Computed values

We ran PET-OMat-S (machine-learned potential) on Sc3Ag3VS8 (R-3m) and found that its volume is 20 Å³/atom.
We ran PBEsol on TiMnO4 (P21/c) and found that its volume is 10 Å³/atom.
When cubic PbVO3 (Pm-3m) is calculated with PBEsol, the density of states within about 0.2 eV of the Fermi level is 0.357 states/eV per atom.
We ran DD-RSH-CAM on AlPS2Se2 (P1) and found that its calculated band gap is 3.3 eV.
We ran MACE-MPA-0 (machine-learned potential) on RhNi3Cu4 (I4/mmm) (at 10 GPa) and found that its volume is 11 Å³/atom.
We ran rev-vdW-DF2 on Zr3S4Te2 (P3m1) (at 6 GPa) and found that its volume is 22 Å³/atom.
When Mn2FePt9 (P-3m1) is calculated with r²SCAN, the density of states within about 0.4 eV of the Fermi level is 0.625 states/eV per atom, the spin polarisation near the Fermi level is 9.24 % and the largest spin moment on one atom is 4.147 μB.
When wurtzite AlAs (-1% uniaxial strain along [0001]) is calculated with PBE0@PBE, the calculated band gap is 3.0 eV. In experiments on unstrained AlAs (F-43m), the band gap is 2.17 eV (298 K).
When Eu2MnH6 (P-3m1) is calculated with HSE06 (remark: doubtful), the calculated band gap is 1.1 eV.
When TiIr4Ge3 (I4/mmm) is calculated with rev-vdW-DF2, the formation energy is -0.1 eV/atom.
When In3S4 (P-43m) is calculated with HSE12s, the calculated band gap is 0.0 eV.
When LaAuSnS3 (Cmcm) is calculated with r²SCAN, the hole mass (harmonic mean over directions) is 0.570 m_e.
When SrO2 (I4/mmm) is calculated with HSE06, the calculated smallest direct gap is 4.590 eV.
We ran r²SCAN on Ag4Co (Ibam) and found that its density of states within about 0.2 eV of the Fermi level is 0.419 states/eV per atom, its spin polarisation near the Fermi level is -36.06 % and its largest spin moment on one atom is 1.996 μB.
We ran HSE06+D3 on CTe2 (Pbcn) and found that its calculated smallest direct gap is 1.607 eV and its hole mass (harmonic mean over directions) is 0.495 m_e.
We ran HSE03 on Sn6Se5Te (P-3m1) and found that its calculated band gap is 0.0 eV.
When MgTiIrAl (F-43m) is calculated with vdW-DF-cx, the shear modulus (Hill average) is 78.93 GPa, the Young's modulus (Hill average) is 203.1 GPa, the elastic constant C11 is 211.0 GPa, the elastic constant C12 is 132.4 GPa and the elastic constant C44 is 125.5 GPa.
We ran GFN1-xTB (tight binding) on TiMo2S8 (P-3m1) (at 2 GPa) and found that its calculated band gap is 0.6 eV.
We ran HSE06 on Rb3CrO8 (I-42m) and found that its largest spin moment on one atom is 1.147 μB.
When SnGe2STe2 (P-3m1) is calculated with r²SCAN, the lattice constant a is 4.177 Å, the lattice constant c is 10.26 Å, the density is 5.906 g/cm³ and the mean distance to the nearest neighbour is 2.905 Å.
We ran r²SCAN on Li2CaAg2As2 (R-3m) (-0.75% uniaxial strain along [0001]) and found that its density of states within about 0.2 eV of the Fermi level is 0.067 states/eV per atom, its energy relative to the unstrained cell is 0.321 meV/atom and its uniaxial stress, positive in tension is -0.619 GPa.
When Nb3MoN3 (Immm) is calculated with PBEsol, the formation energy is -1.1 eV/atom.
We ran PBEsol on Hf2Co2Pt (P4/mbm) and found that its calculated band gap is 0.0 eV.
When Cs4TaNb3N8 (P-4) is calculated with TASK, the onset of strong absorption (10 per μm) is 2.825 eV, the reflectance at 589 nm is 19.84 %, the refractive index at 589 nm is 2.606, the extinction coefficient at 589 nm is 0.000, the refractive index at 193 nm is 2.098 and the extinction coefficient at 193 nm is 0.629.
We ran PBEsol on K2AgAuSe2 (P-6m2) and found that its volume is 27 Å³/atom.
We ran TM on Rb2SrCaAsP (Pm) (-1.5% uniaxial strain along [100]) and found that its hole mass (harmonic mean over directions) is 1.035 m_e.
When UGa3 (Pm-3m) is calculated with LDA, the volume is 18 Å³/atom. Experiment gives UGa3 (Pm-3m) a volume of 19.16 Å³/atom (diffraction).
When Sc6CSb (R-3) is calculated with r²SCAN+SOC, the calculated band gap is 0.0 eV.
We ran r²SCAN on SrCaRuH6 (F-43m) and found that its volume is 11 Å³/atom.
When Ga2SSe2 (C2/m) (on the lattice of Sc2SSe2) is calculated with HSE06, the calculated band gap is 1.1 eV.
We ran HSE06 on Ti5In3 (Cmmm) and found that its density of states within about 0.2 eV of the Fermi level is 0.748 states/eV per atom, its shear modulus (Hill average) is 52.34 GPa, its Young's modulus (Hill average) is 135.6 GPa, its Poisson's ratio (Hill average) is 0.295, its longitudinal speed of sound in a polycrystal is 5.249 km/s and its transverse speed of sound in a polycrystal is 2.829 km/s.
When Kr (Fm-3m) (at 1 GPa) is calculated with HSE06+D3, the volume is 43 Å³/atom.